First-principles data

C54 TiSi2, at 4 GPa
functional: PBEsol
bulk modulus B: 170 GPa
measured: TiSi2 (Fddd) at ambient pressure: bulk modulus 148.9 GPa (single crystal, Hill average of Nakamura's measured elastic constants)

cubic NbZn2 (space group Fd-3m, cubic), on the lattice of ZrZn2
functional: PBE
calculated band gap: 0.0 eV

tetragonal MgZn2O3 (space group I4/mmm, tetragonal), -1.5% uniaxial strain along [001]
functional: HSE06
calculated band gap: 3.4 eV
measured: MgZn2O3 (alloy, P63mc): band gap 3.99 eV (film, optical transmission)

wurtzite ZnS, +0.75% biaxial strain in the (0001) plane
functional: HSE06@PBE
calculated minimum direct band gap: 3.471 eV
measured: unstrained ZnS (P63mc): band gap 3.87 eV